Computed values

triclinic Zn$_{4}$Sn$_{3}$GeN$_{8}$ (P1, #1) by HSE12s → calculated band gap 2.06 eV
tetragonal HfZrW$_{2}$V$_{4}$Ge$_{4}$ (I4mm, #107) by HSE06 → calculated band gap 0.00 eV
trigonal K$_{3}$ClBr$_{2}$ (P$\bar{3}$m1, #164), P = 1 GPa by optB88-vdW → calculated band gap 4.65 eV
rhombohedral Au$_{3}$TaSSe$_{3}$ (R3m, #160) by DD-r²SCANH → calculated band gap 1.41 eV
rhombohedral ZnCd$_{5}$O$_{6}$ (R32, #155) by r2SCAN → calculated band gap 0.21 eV; vs experimental value: ZnCd5O6 (alloy, Fm-3m): optical gap 2.88 eV (film, optical absorption)
TaVGa (Imma), -1% biaxial strain in the (100) plane by HSE06 → calculated band gap 0.00 eV
cubic PdSn$_{2}$ (Fm$\bar{3}$m, #225), +1.5% [001] uniaxial strain by PBEsol → calculated band gap 0.00 eV; vs experimental value: unstrained PdSn2 (I41/acd): band gap 0 eV (a metal, no gap)
tetragonal Co$_{2}$Ni$_{3}$Ag (P4/mmm, #123), under biaxial strain of +0.75% in the (001) plane by r2SCAN → calculated band gap 0.00 eV
triclinic CuAgCd$_{2}$Ga$_{2}$Se$_{6}$ (P1, #1) by HSE06 → calculated band gap 0.79 eV
orthorhombic Ag$_{2}$Au (Cmcm, #63), at the lattice parameters of Ag$_{2}$In by HSE06 → calculated band gap 0.00 eV
triclinic Cu$_{2}$HgGeTeSSe$_{2}$ (P1, #1) by HSE06 (remark: doubtful) → calculated band gap 0.60 eV
trigonal Rb$_{2}$LaScS$_{4}$ (P$\bar{3}$m1, #164) by SCAN+rVV10 → calculated band gap 2.41 eV
NbRuIrCo (Pmmm) by mBEEF → calculated band gap 0.00 eV
monoclinic PbSnSSe (P2/m, #10) by r²SCAN-L → calculated band gap 0.00 eV
InGaAl2N4 (R-3m), -3% uniaxial strain along [0001] by r2SCAN → calculated band gap 2.79 eV
orthorhombic AgPS$_{3}$ (Immm, #71) by vdW-DF3-opt2 → calculated band gap 0.46 eV
cubic Rb$_{3}$RhH$_{6}$ (Fm$\bar{3}$m, #225) by HISS+SOC → calculated band gap 5.16 eV
monoclinic Nb$_{2}$VAl$_{3}$ (C2/m, #12) by SCAN+rVV10 → calculated band gap 0.00 eV
orthorhombic Bi$_{2}$OSe$_{2}$ (Cmc2$_{1}$, #36) by LDA → calculated band gap 0.94 eV
orthorhombic GaAl$_{5}$P$_{6}$ (C222, #21) by HSE06 → calculated band gap 2.31 eV
orthorhombic Zr$_{2}$CB (Pmma, #51) by HSE06 → calculated band gap 0.00 eV
tetragonal Cu$_{3}$P$_{2}$ (P$\bar{4}$m2, #115) by HSEsol → calculated band gap 0.00 eV
Pb3ZnSn2S6 (C2/m) by HISS+SOC → calculated band gap 0.76 eV
rhombohedral TlSiP (R3m, #160), at the lattice parameters of AlSiP by HSE06 → calculated band gap 0.66 eV